Simulation summary

Calculations on rocksalt rubidium fluoride ((110) plane strained biaxially by -2%) with PBE+D4 (remark: doubtful) yield a hole mass (harmonic mean over directions) of 2.904 m_e. With LDA, we obtain for MoW3S8 in R3m, No. 160 ((0001) plane strained biaxially by -2.25%) a volume of 16.3 Å³ per atom. As measured, unstrained BaZrO3 (Pm-3m) has an electronic permittivity of 4. Calculations on cubic barium zirconate ((110) plane strained biaxially by +1%) with PBEsol yield a mean electronic relative permittivity of 4.946 and a long-wavelength refractive index (mean over directions) of 2.224. Calculations on Ta3SbO10 in Pm, No. 6 with LDA (remark: doubtful: it includes the strain energy of another functional's geometry) yield a formation energy of -2.74 eV per atom. When MoTe2 (2H hexagonal, P63/mmc) at ambient pressure is measured, the band gap is 0.83 eV. With HSEsol, we obtain for 1T-molybdenum ditelluride (under 1 GPa) a computed band gap of 0.00 eV. Calculations on Hf2VN3 in P-3m1, No. 164 with r2SCAN yield a density of states within about 0.4 eV of the Fermi level of 0.449 states/eV per atom. Calculations on ScCuSTe in Pmm2, No. 25 (uniaxial strain ∥ [001]: -2%) with PBEsol (remark: without LO-TO splitting) yield a highest zone-center phonon frequency of 395 cm⁻¹. Calculations on HfZr3O8 in Pmm2 with WC (remark: doubtful: it includes the strain energy of another functional's geometry) yield a formation energy of -3.59 eV per atom. In experiments on Au3Cd (P4/mmm), the volume is 17.46 Å³/atom (diffraction). Calculations on Au3Cd in Fm-3m, No. 225 with r2SCAN yield a volume of 18.2 Å³ per atom. Calculations on an ultrathin sheet of TiSnSe4 with PBEsol yield a lattice constant a of 3.578 Å, a lattice constant b of 6.519 Å, a mean distance to the nearest neighbour of 2.582 Å and a height between the outermost atoms of 3.151 Å. With PET-MAD-S 1.6 (machine-learned potential), we obtain for SrZrN2 in R-3m, No. 166 ((0001) plane strained biaxially by -0.8%) a volume of 14.4 Å³ per atom. With PBE, we obtain for Ga3Al in I4/mmm (at 8 GPa) a lowest optical phonon at the zone centre (negative if imaginary) of 103.3 cm⁻¹.